First-principles data

Ti$_{6}$CN$_{5}$ (C2/m), -1% biaxial strain in the (100) plane
functional: DFT (PBEsol)
calculated band gap: 0.00 eV

Cs$_{4}$RhAuC$_{4}$ (P-3m1)
functional: DFT (PBE)
E$_{f}$: 0.02 eV per atom

NbPt$_{2}$Se$_{6}$ (C2/m)
functional: vdW-DF-cx
DOS near E$_{F}$ (about ±0.2 eV): 0.607 states/eV per atom

wurtzite CdS (P63mc)
functional: DFT (PBE)
V/N: 25.9 Å³/atom
experimental value: volume 25.12 Å³/atom (diffraction)